PBE predicts that Sn3InAu (Cc) (under biaxial strain of -0.5% in the (100) plane) has an electronic DOS in a window of about ±0.2 eV centered on the Fermi energy of 0.427 states/eV per atom and a mean biaxial stress (tension positive) of -0.392 GPa.
rev-vdW-DF2 predicts that InGaSbCl (P3m1) has an electronic DOS in a window of about ±0.2 eV centered on the Fermi energy of 0.281 states/eV per atom.
PBE predicts that hcp Sn (P63/mmc) has an electronic DOS in a window of about ±0.2 eV centered on the Fermi energy of 0.539 states/eV per atom, a ħω_p (directional average) of 9.854 eV, a free-carrier plasma energy in the ab plane of 9.723 eV, a Drude plasma energy ħω_p along the c axis of 10.11 eV, a direction-averaged ρλ of 7.154 10⁻¹⁶ Ω m² and a basal-plane resistivity scaling figure of merit (ρ_0λ) of 7.407 10⁻¹⁶ Ω m².
PBE predicts that Fe2AlSi (Fm-3m) has an electronic DOS in a window of about ±0.2 eV centered on the Fermi energy of 0.766 states/eV per atom and an average Fermi velocity of 3.242 10⁵ m/s.
LDA predicts that BiAg2PO6 (R3) (remark: doubtful: the average over energy may be far from the value at the Fermi level itself, and can even change the other way) has an electronic DOS in a window of about ±0.2 eV centered on the Fermi energy of 0.184 states/eV per atom.
PBEsol predicts that RuNi (R-3m) (under biaxial strain of +1.2% in the (0001) plane) has an electronic DOS in a window of about ±0.2 eV centered on the Fermi energy of 1.461 states/eV per atom, an average Fermi velocity of 3.139 10⁵ m/s, a strain energy of 6.022 meV per atom and a mean biaxial stress (tension positive) of 6.798 GPa.
r2SCAN gives Co3ZrB2 (P6/mmm) (+2% axial strain in the [11-20] direction) an electronic DOS in a window of about ±0.2 eV centered on the Fermi energy of 0.504 states/eV per atom and a σ_uniaxial (tensile > 0) of 6.000 GPa.
Measurements on CoPb2TeO6 (P21/c) find an ordered moment of 2.43 μB (for Co, at 5 K, by neutron diffraction, on a powder). LAK predicts that CoPb2TeO6 (Fm-3m) (remark: not the ground state) has an electronic DOS in a window of about ±0.2 eV centered on the Fermi energy of 0.628 states/eV per atom, an electron spin polarization in an energy window around E_F of -100 % and a maximum atom-resolved spin moment of 2.657 μB.
r2SCAN predicts that Cu3AgPt (R3m) ((11-20)-plane biaxial strain: +3.6%, cell clamped out of plane) has an electronic DOS in a window of about ±0.2 eV centered on the Fermi energy of 0.326 states/eV per atom.
BLYP predicts that NbLi2Se2 (P-4m2) ((001)-plane biaxial strain: +2.4%, cell clamped out of plane) has an electronic DOS in a window of about ±0.2 eV centered on the Fermi energy of 0.962 states/eV per atom, a strain energy of 6.174 meV per atom and a mean biaxial stress (tension positive) of 1.804 GPa.
LDA predicts that rutile VO2 (P42/mnm) has an electronic DOS in a window of about ±0.2 eV centered on the Fermi energy of 0.789 states/eV per atom, a G_Hill of 123.5 GPa, a Young's modulus (Voigt–Reuss–Hill average) of 322.7 GPa, an elastic stiffness constant C11 of 358.7 GPa, an elastic stiffness constant C12 of 275.7 GPa and an elastic stiffness constant C13 of 195.0 GPa.
PBEsol predicts that AlTi (P4/nmm) (+2% axial strain in the [110] direction) has an electronic DOS in a window of about ±0.2 eV centered on the Fermi energy of 0.939 states/eV per atom and a σ_uniaxial (tensile > 0) of 1.584 GPa.
RPBE predicts that Ni3FeMn2 (Pmmm) (shear strain of +4.5% between the [010] and [100] directions) has an electronic DOS in a window of about ±0.2 eV centered on the Fermi energy of 0.757 states/eV per atom, an electron spin polarization in an energy window around E_F of -37.19 % and a maximum atom-resolved spin moment of 3.300 μB.
r2SCAN+rVV10 predicts that Nb4HfC2N3 (R3m) (under biaxial strain of +1.6% in the (0001) plane) has an electronic DOS in a window of about ±0.2 eV centered on the Fermi energy of 0.360 states/eV per atom.
rSCAN predicts that SnIn4Cu5 (Cm) has an electronic DOS in a window of about ±0.2 eV centered on the Fermi energy of 0.276 states/eV per atom.
LAK gives NaAgZnO2 (I4mm) (at 7.5 GPa) an electronic DOS in a window of about ±0.2 eV centered on the Fermi energy of 0.082 states/eV per atom.
PBEsol predicts that Fe2Co2PdNi3 (Pmm2) (+3% biaxial strain in the (001) plane) has an electronic DOS in a window of about ±0.2 eV centered on the Fermi energy of 0.784 states/eV per atom, an electron spin polarization in an energy window around E_F of -58.25 %, a maximum atom-resolved spin moment of 2.941 μB, a strain energy of 14.64 meV per atom and a mean biaxial stress (tension positive) of 6.482 GPa.
PBE predicts that HfZrN2 (P-6m2) (+2.4% uniaxial strain along [0001]) has an electronic DOS in a window of about ±0.2 eV centered on the Fermi energy of 0.316 states/eV per atom, a strain energy of 10.12 meV per atom and a σ_uniaxial (tensile > 0) of 11.35 GPa.
PBE predicts that a sheet of HfTaSe2Te2 (on the lattice of HfVSe2Te2) has an electronic DOS in a window of about ±0.2 eV centered on the Fermi energy of 0.458 states/eV per atom.
PBEsol gives Ru3LaAs2 (P6/mmm) an electronic DOS in a window of about ±0.2 eV centered on the Fermi energy of 0.660 states/eV per atom.
PBE predicts that Fe3Mn (C2/m) has an electronic DOS in a window of about ±0.2 eV centered on the Fermi energy of 1.616 states/eV per atom and an average Fermi velocity of 2.923 10⁵ m/s.
r2SCAN gives CuNi2Co (P3m1) an electronic DOS in a window of about ±0.2 eV centered on the Fermi energy of 0.945 states/eV per atom, an average Fermi velocity of 3.124 10⁵ m/s, an electron spin polarization in an energy window around E_F of -69.96 % and a maximum atom-resolved spin moment of 1.907 μB.
PBEsol predicts that Co2IrTiSi4 (Pm) (16 GPa) has an electronic DOS in a window of about ±0.2 eV centered on the Fermi energy of 0.654 states/eV per atom.
WC predicts that CdTi (P4/nmm) has an electronic DOS in a window of about ±0.2 eV centered on the Fermi energy of 0.596 states/eV per atom and an average Fermi velocity of 3.670 10⁵ m/s.